Calculations on a neutral vacant Cu site (8-fold site) in CaCu5 (space group P6/mmm) (36 atoms per supercell) with r2SCAN yield an average DOS within approximately ±0.4 eV of the Fermi level of 0.375 states/eV per atom.
Calculations on HgIn (space group R-3m) (under +2.4% of biaxial strain in the (0001) plane) with r2SCAN yield an average DOS within approximately ±0.4 eV of the Fermi level of 0.405 states/eV per atom.
With GLLB-SC, we obtain for an isolated sheet of OPb (space group Pmn21) (number of layers: 3) a computed E_g^dir of 3.651 eV. In experiments on bulk OPb (P4/nmm), the smallest direct gap is 2.84 eV (300 K, optical absorption).
With rev-vdW-DF2, we obtain for Ge2SeTe (space group Pmc21) a B_0 of 28 GPa. As measured, Ge2SeTe (alloy, R3m) has a bulk modulus of 43 GPa (synchrotron powder XRD in a diamond anvil cell).
With LAK, we obtain for a neutral Bi-on-S antisite (next to 3 Bi, 2 In and 1 Sb) in a sheet of Bi2InS2SbTe4 (20 atoms per supercell) (remark: doubtful) a net μ_spin per cell of 0.146 μB and a largest atomic spin magnetic moment of 0.032 μB.
Calculations on a (110)-oriented surface of CoGe (space group Pm-3m) (d_slab = 10.2 Å) with AM05 yield an average DOS within approximately ±0.2 eV of the Fermi level of 0.732 states/eV per atom, a spin polarization near the Fermi level of -1.53 % and a largest atomic spin magnetic moment of 0.546 μB.
With LDA, we obtain for CNbTa (space group P3m1) an average DOS within approximately ±0.2 eV of the Fermi level of 0.321 states/eV per atom and an average Fermi velocity of 3.373 10⁵ m/s.
Calculations on an isolated sheet of 3R-NbS2 (number of layers: 5) with rVV10 (remark: doubtful: the result may have an error that comes from the set-up or the analysis) yield a cleaving energy of 0.51 J/m2.
With PBEsol, we obtain for a (100)-oriented surface of CaO6SrTi2 (space group I-42m) (d_slab = 10.8 Å) a computed energy band gap of 2.63 eV.
With LDA, we obtain for a C atom occupying a N lattice site in delta′-NTi2 (dopant: C, 10%) an average DOS within approximately ±0.4 eV of the Fermi level of 0.491 states/eV per atom.
Calculations on Ba2ZrTaO6 (space group Fm-3m) with PBE (remark: doubtful: it includes the strain energy of another functional's geometry) yield an enthalpy of mixing ΔH_mix from the Pm-3m end members BaZrO3 and BaTaO3 of -5.056 meV/atom.
With PBEsol, we obtain for a Ge atom occupying a Si lattice site in tetragonal Pt2Si (1/8 substitution) a lattice parameter a of 3.937 Å, a lattice parameter c of 5.976 Å, an average of the 8 shortest interatomic distances from the doping site of 2.514 Å and a relative variation of the volume per atom of 0.912 %.